ZrPtS4 (P2/m) (+1% uniaxial strain along [010]) was studied in PBE+D3(BJ) (remark: doubtful: the result may have an error that comes from the set-up or the analysis), where its mean electron mass equals 0.42 m_e.

Within PBE+D3, copper(II) chloride (CuCl2) (P-3m1) is found to have a density of states within about 0.2 eV of the Fermi level of 1.192 states/eV per atom, a mean Fermi velocity of 1.310 10⁵ m/s, a spin polarisation near the Fermi level of -97.60 % and a largest spin moment on one atom of 0.530 μB. Experimentally, CuCl2 (C2/m) has an ordered moment of 0.5 μB (for Cu, at 2 K, by neutron diffraction, on a powder).

Within r²SCAN, ordered Zr0.5Hf0.5O2 (P21/c) (at the lattice parameters of ZrTiO4) is found to have a calculated smallest direct gap of 4.757 eV.

Within GGA-PBEsol, a 2D sheet of ScTeCl is found to have a lattice constant a of 3.861 Å, a mean distance to the nearest neighbour of 2.707 Å, a height between the outermost atoms of 3.144 Å, a shortest distance from Te to its first shell of neighbours of 2.795 Å and a longest distance from Te to its first shell of neighbours of 2.795 Å.

Within LDA, SnMgO2 (P4mm) (P = 2 GPa) is found to have a volume of 15.4 Å³/atom.

Pb2YNaO6 (P4/mmm) was studied in GGA-PBEsol, where its volume equals 14.5 Å³/atom.

Within GFN1-xTB (tight binding), WMoSSe3 (P3m1) (+2% biaxial strain in the (0001) plane) is found to have a calculated smallest direct gap of 1.302 eV.

Within WC, ordered Sc0.5Al0.5N (P4/mmm) ((110) in-plane biaxial strain of -0.8%) is found to have a mean electron mass of 0.21 m_e.

Ti2LuCsO6 (P4/mmm) was studied in MACE-MPA-0 (machine-learned potential), where its bulk modulus equals 179 GPa.

WS3 (Pm-3m) (-2.4% biaxial strain in the (111) plane) was studied in PET-OMAD-S (machine-learned potential), where its volume equals 24.6 Å³/atom.

CrHfN2 (P-6m2) was studied in GGA-PBEsol, where its energy of formation equals -0.92 eV/atom.

Within GGA-PBEsol, a 2D sheet of Sn3S4Se2 (at the lattice parameters of W3S4Se2) (remark: doubtful) is found to have a work function of 5.12 eV.

IrMoTi2Si4 (Pm) ((001) in-plane biaxial strain of -4.5%) was studied in PET-MAD-S 1.6 (machine-learned potential), where its energy relative to the unstrained cell equals 39.92 meV/atom and its mean in-plane stress, positive in tension equals -8.386 GPa.

CrYSi2O7 (Cmme) was studied in PBE+U, where its lattice constant a equals 7.732 Å, its lattice constant b equals 13.49 Å and its lattice constant c equals 4.569 Å.

Within GGA-PBE, CoFe2Pd (P-6m2) (at the lattice parameters of MnFe2Co) (remark: doubtful) is found to have a net moment of 1.42 μB/atom.

Al2NiCo (P4/mmm) (P = 3 GPa) was studied in PET-OMAD-S (machine-learned potential) (remark: without LO-TO splitting), where its top optical phonon equals 385 cm-1.